Computed values

tetragonal Ni4Ta5P4 (#87) was studied in DFT (r2SCAN), where its volume equals 13.2 Å³ per atom. Ca2CdP2 (Cmc21) was studied in DFT (r2SCAN), where its volume equals 23.7 Å³ per atom. In experiments on Ca2CdP2 (Cmc21), the volume is 23.95 Å³/atom (296 K, diffraction). Within r2SCAN for the defects, against the other code's G0W0 band edges, baddeleyite-type HfO2 is found to have a p-type pinning energy E_pin(p) − E_VBM(G₀W₀) of 1.36 eV and a depth of the n-type pinning level below the G₀W₀ quasiparticle CBM of -0.04 eV. Within DFT (r2SCAN), the (100) facet of monoclinic Hf8C2O (#12) is found to have a surface energy σ of 2.13 J/m^2. calcite LuBO3 was studied in PBEsol ΔSCF, scaled to measurement, where its estimated lowest 4f→5d absorption energy of Ce³⁺ equals 3.74 eV. The (001) surface of ScZrBi (I4/mmm) was studied in r2SCAN+rVV10, where its WF equals 2.95 eV. hexagonal VGe2 (#180) was studied in DFT (r2SCAN), where its largest site-resolved magnetic moment equals 0.44 μ_B, its μ_0M_s equals 0.11 T, its magnitude of the spin polarisation of the Fermi-level density of states equals 34 % and its ferromagnetic stabilization energy relative to the lowest competing magnetic order equals 8 meV per magnetic atom. A neutral Te vacancy in MgZn2Te3 (Cc) was studied in r2SCAN+rVV10, where its ΔM_tot per vacancy equals 0.00 μ_B. tetragonal Ni15Co4Ta (#123) was studied in DFT (r2SCAN), where its incompressibility equals 217 GPa. Mg33Pt16Sn15 (Fmm2) (no spin) was studied in DFT (r2SCAN), where its theoretical band-gap energy equals 0.00 eV. Within DFT (r2SCAN), the (02-21) surface of PtSi64 (R-3m) is found to have a surface energy σ of 1.48 J/m^2. BaPt4As6 (C2/c) was studied in DFT (r2SCAN), where its volume equals 20.1 Å³ per atom.